First-principles data

Experimentally, GaN (P63mc) has a C44 of 100.1 GPa (wurtzite, 0 K, through-thickness acoustic resonance), a Poisson's ratio of 0.18 (single crystal, 298 K), a longitudinal speed of sound of 8 km/s (wurtzite), a transverse speed of sound of 4.44 km/s (from the single-crystal elastic constants) and a Debye temperature of 600 K (298 K). MACE-MPA-0 (machine-learned potential) gives GaN an elastic stiffness constant C44 of 83.62 GPa, a ν_VRH of 0.230, an isotropic aggregate V_P of 6.994 km s⁻¹, a transverse sound velocity v_t of the polycrystalline aggregate of 4.139 km s⁻¹ and a Debye temperature (elastic) of 601.8 K.
DFT-PBE gives MnZn5Se6 (space group Pmm2, orthorhombic) a max. atomic spin moment m_s of 4.158 Bohr magnetons.
r2SCAN+D4 gives NaCdGa2 (space group Fm-3m, cubic) an E_f of 0.03 eV per atom.
MACE-MPA-0 (machine-learned potential) gives K2ZnCdO3 (space group P2_1, monoclinic) a K_0 of 54 GPa.
MACE-MPA-0 (machine-learned potential) gives a (010) slab of ordered Ga0.5Al0.5N (space group Pmc2_1, orthorhombic) (t_film = 11.0 Å) a surface energy per unit area of 1.56 J/m².
AM05 predicts that Ga5AlN6 (space group P3m1, trigonal) has a theoretical largest energy gap near the Fermi level of 2.279 eV and a theoretical energy separation between the highest filled and lowest empty states of 2.279 eV.
PBE+D3(BJ) gives Mo4S3Se4Te (space group Pm, monoclinic) a length of lattice vector a of 5.627 Å, a unit-cell parameter b of 3.255 Å and a c-axis lattice parameter of 12.62 Å.
rev-vdW-DF2 gives CaTlScN2 (space group R3m, rhombohedral) a theoretical minimum direct band gap of 2.010 eV.
PET-OMat-S (machine-learned potential) predicts that Ga4SbAs3 (space group P-43m) has a cell volume per atom of 25.4 Å³ per atom.
DFT-PBEsol gives the (110) surface of LiRuIn2 (space group Fm-3m) (11.4 Å film) a surface energy per unit area of 1.09 J/m².
revTPSS gives Ge on the P site in B2NP (space group R3m, rhombohedral) (on 1 of 7 sublattice sites) a theoretical largest energy gap near the Fermi level of 0.309 eV and a theoretical energy separation between the highest filled and lowest empty states of 0.000 eV.
DFT-PBEsol predicts that a neutral missing Cu atom in CuO (space group P4_2/mmc, tetragonal) (supercell size: 32 atoms) has an average outward relaxation of the first-neighbor shell around the defect of 0.184 Å and a maximum atomic displacement in the host lattice of 0.189 Å.
EAM (force field) gives a (11-20) slab of AgCu (space group P3m1, trigonal) (t_film = 4.1 Å) a surface energy per unit area of 1.17 J/m².
DFT (LDA) gives the (100) surface of LiTaO3 (space group Cmcm) (6.6 Å film) (remark: doubtful: it includes the strain energy of another functional's geometry) a surface energy per unit area of 0.35 J/m².
DFT-PBEsol predicts that a (001) slab of CaBi2 (space group Cmcm, orthorhombic) (t_film = 4.5 Å) has an average nearest-neighbour interatomic distance of 3.064 Å, an extent of the slab's atomic coordinates along the surface normal of 2.550 Å and a separation of the closest pair of atoms of 2.959 Å.
DFT-PBE gives Ge on the P site in Ga3PAs2 (space group P3m1, trigonal) (in-plane biaxial strain of +0.5%, (0001) orientation (pseudocubic {111}), 1-in-4 substitution) a length of lattice vector a of 4.025 Å, a c-axis lattice parameter of 9.849 Å, an average distance from the impurity site to the 4 nearest atoms of 2.460 Å and a relative variation of the volume per atom of 0.687 %.
DFT-PBE predicts that Ge3Si (space group R3m) has a length of lattice vector a of 4.014 Å, a c-axis lattice parameter of 19.66 Å, a theoretical density of 4.465 g/cm³, an average nearest-neighbour interatomic distance of 2.441 Å and a minimum interatomic distance excluding H atoms of 2.424 Å.
DFT-PBEsol gives Ga substituting for Hg in HgZnS2 (space group P3m1) (11.1% Ga) a length of lattice vector a of 3.937 Å, a c-axis lattice parameter of 6.578 Å, an average distance from the impurity site to the 4 nearest atoms of 2.303 Å and a relative variation of the volume per atom of -0.555 %.
DFT (r2SCAN) gives a (100) slab of IrRh2Sn (space group I4/mmm, tetragonal) (t_film = 7.9 Å) (remark: doubtful: it includes the strain energy of another functional's geometry) a surface energy per unit area of 1.81 J/m².
DFT-PBE gives a (010) slab of MgSnO2 (space group P2_1/m, monoclinic) (t_film = 3.5 Å) an electron affinity χ of 2.98 eV.
DFT (r2SCAN) gives a (010) slab of In2Ga2AlP5 (space group Cm, monoclinic) (t_film = 4.0 Å) an average nearest-neighbour interatomic distance of 2.328 Å, an extent of the slab's atomic coordinates along the surface normal of 2.832 Å and a separation of the closest pair of atoms of 2.276 Å.
RPBE predicts that a (11-20) slab of MgCd2Te3 (space group P3m1, trigonal) (t_film = 7.0 Å) (remark: doubtful: it includes the strain energy of another functional's geometry) has a surface energy per unit area of 0.25 J/m².
PBE+D3(BJ) predicts that Cl on the S site (next to 1 Cd and 3 Mg) in ordered Mg0.5Cd0.5S (space group R3m, rhombohedral) (on 1 of 14 sublattice sites) (remark: doubtful: it includes the strain energy of another functional's geometry) has an energy of substitution of 1.21 eV.
DFT-PBE gives a (11-20) slab of ordered AlP0.4As0.6 (space group R3m, rhombohedral) (t_film = 8.0 Å) an average nearest-neighbour interatomic distance of 2.394 Å, an extent of the slab's atomic coordinates along the surface normal of 6.620 Å and a separation of the closest pair of atoms of 2.336 Å.
DFT-PBEsol gives ordered Mg0.25Zn0.75O (space group Pm-3m, cubic) an E_f of -1.83 eV per atom.
PET-OMat-S (machine-learned potential) predicts that the (11-20) surface of CuPt-ordered InAlP2 (space group R3m) (8.0 Å film) has a surface energy per unit area of 0.67 J/m².
As measured, NaI (Fm-3m) has a shear modulus of 8.4 GPa and a Young's modulus of 22 GPa. DFT-PBE gives NaI (space group F-43m) a Hill-averaged shear modulus G_H of 2.01 GPa, a VRH Young's modulus of 5.67 GPa, an elastic stiffness constant C11 of 12.25 GPa, an elastic stiffness constant C12 of 10.29 GPa and an elastic stiffness constant C44 of 3.22 GPa.
DFT-PBEsol gives the (11-20) surface of AlBNP (space group P3m1) (9.5 Å film) an ionization potential (IP) of 5.07 eV.
Experiment gives Mo (Im-3m) a bulk modulus of 262.6 GPa (298 K, ultrasonic pulse superposition). DFT (LDA) gives Mo (space group Im-3m) a K_0 of 302 GPa.
HSEsol predicts that the (11-20) surface of PbCdSeTe (space group R3m) (8.5 Å film) has an electron affinity χ of 3.77 eV.
optB88-vdW gives a (100) slab of Ti2CN (space group Pmmn, orthorhombic) (t_film = 7.5 Å) an electronic density of states near the Fermi level (within about 0.2 eV) of 0.349 states/eV per atom.
SevenNet-0 (machine-learned potential) gives CaMgTe4 (space group P2_1/c, monoclinic) a Hill-averaged shear modulus G_H of 6.03 GPa, a VRH Young's modulus of 17.07 GPa, a highest Γ-point phonon frequency of the simulation cell of 215.1 1/cm, an E_mix (ref. MgTe2 and CaTe2, both Pa-3) of -0.717 meV atom⁻¹, a ν_VRH of 0.416 and an isotropic aggregate V_P of 2.949 km s⁻¹.